Computed values

tetragonal Ti2VB2 [P4/mbm] by r2SCAN meta-GGA → volume 11.1 Å³ per atom
hexagonal HfCuZn4 [P6/mmm] by HSE06 hybrid DFT → calculated band gap 0.00 eV
orthorhombic MgHg2Se2Te [Imm2] by N12 → lowest optical phonon at the zone centre (negative if imaginary) 19.57 cm⁻¹
SrB2C2 [P4/mbm] by MACE-MPA-0 (machine-learned potential) (remark: without LO-TO splitting) → highest zone-center phonon frequency 1247 cm⁻¹
orthorhombic Hf6Mn3NiIr2 [Immm] by DFT (PBEsol) → energy of mixing from Hf2MnIr and Hf2MnNi in the Fm-3m structure 11.89 meV/atom, Poisson's ratio (Hill average) 0.321, longitudinal speed of sound in a polycrystal 4.524 km/s, transverse speed of sound in a polycrystal 2.325 km/s, elastic Debye temperature 308.6 K
MoPtNi2 [Pmm2] by DFT-LDA → density of states within about 0.2 eV of the Fermi level 0.836 states/eV per atom, mean Fermi velocity 3.501 10⁵ m/s
rhombohedral ScLiSSe [R3m] by DFT (PBEsol) → lowest optical phonon at the zone centre (negative if imaginary) 118.8 cm⁻¹
tetragonal CaPtSiGe2 [I4mm], +2.4% equibiaxial strain in (110) by DFT-LDA → lowest optical phonon at the zone centre (negative if imaginary) 93.23 cm⁻¹
rhombohedral FrYSe2 [R-3m] by PET-MAD-S 1.6+D3(BJ) (machine-learned potential) → shear modulus (Hill average) 20.30 GPa, Young's modulus (Hill average) 50.46 GPa, elastic constant C11 63.52 GPa, elastic constant C12 16.00 GPa, elastic constant C13 17.36 GPa, elastic constant C33 65.61 GPa
cubic RuCo2Ga [Fm-3m] by PET-OMat-S (machine-learned potential) → lowest optical phonon at the zone centre (negative if imaginary) 162.4 cm⁻¹
tetragonal B2CSe [I-42d] by MACE-MPA-0 (machine-learned potential) → volume 10.2 Å³ per atom
ε-FeSi-type NiSi, under uniaxial strain of +2.4% in the [001] direction by PET-MAD-S 1.6 (machine-learned potential) (remark: without LO-TO splitting) → highest zone-center phonon frequency 389 cm⁻¹ [experiment: NiSi (Pnma): highest zone-centre phonon = 398 cm⁻¹ (film, Raman scattering at room temperature)]